DFT results

At the PBEsol+DMFT level, LaCr2Ge2C [P4/mmm] shows a largest lasting moment of a d shell in the paramagnet of 0.712 μB, a largest instantaneous moment of a d shell of 2.036 μB and a mass enhancement of the quasiparticles of 1.738.
At the OFR2 level, P substituting for O in Ti6O [C2/m] (1 in 4) shows a density of states within about 0.4 eV of the Fermi level of 0.888 states/eV per atom.
At the HSE06 hybrid DFT level, ScRuGa [P-62m, No. 189] shows a density of states within about 0.4 eV of the Fermi level of 0.366 states/eV per atom.
At the r2SCAN+SOC level, the (101) surface of Ir4Cu [I4/m] (9.6 Å film) shows a work function of 4.89 eV.
According to DFT-LDA, a neutral Al-on-Y antisite in Y3AlO6 [R-3, No. 148] (40-atom cell) has a calculated widest gap near the Fermi level of 4.119 eV and a calculated gap between filled and empty levels of 4.119 eV.
In the lab, IrBr3 (C2/m) shows a formation enthalpy of -177.8 kJ/mol (298.15 K). According to rVV10, IrBr3 [C2/m, No. 12] has a formation energy of -0.57 eV/atom.
According to DFT (PBEsol), the (100) facet of Sr5SSe4 [I4/mmm, No. 139] (8.7 Å film) has a surface energy of 0.78 J/m2.
According to r2SCAN+rVV10, Hf6FeAs2 [P-62m] has a density of states within about 0.4 eV of the Fermi level of 0.738 states/eV per atom.
At the HISS level, the (110) facet of Heusler GdPd2In (9.5 Å film) shows a calculated band gap of 0.00 eV.
At the SCAN+rVV10 level, MnBeTe2 [Cm, No. 8] (remark: not the ground state; doubtful: it includes the strain energy of another functional's geometry) shows a formation energy of -0.39 eV/atom.
When CdO (Fm-3m) is measured, the mean surface energy is 0.5 J/m² (rough surface enthalpy from heat of dissolution of powder, heat of solution calorimetry). At the PBEsol+D3 level, the (11-20) facet of wurtzite CdO [P63mc, No. 186] (5.4 Å film) shows a surface energy of 1.21 J/m2.
At the SevenNet-0 (machine-learned potential) level, a neutral Pd interstitial in Pd3AuSn2Sb6 [R-3] (24-atom cell, from the pure elements) shows a formation energy of -0.17 eV.
According to r2SCAN+D3(BJ), Sb substituting for S in β-GaS [P63/mmc] (1 in 16) (remark: doubtful) has a net spin moment of the cell of 0.435 μB and a largest spin moment on one atom of 0.120 μB.
At the HSE06 hybrid DFT level, Cs4AuBr3 [Cmmm, No. 65] shows a lattice constant a of 10.45 Å, a lattice constant b of 14.75 Å and a lattice constant c of 5.211 Å.
Experiment gives undoped CdGeAs2 (I-42d) a band gap of 0.57 eV. At the MS0 level, Be replacing Cd in chalcopyrite CdGeAs2 (1 in 8) shows a calculated widest gap near the Fermi level of 0.201 eV and a calculated gap between filled and empty levels of 0.201 eV.
According to rev-vdW-DF2, CrSb3Se4S4 [C2/m, No. 12] has a formation energy of -0.32 eV/atom.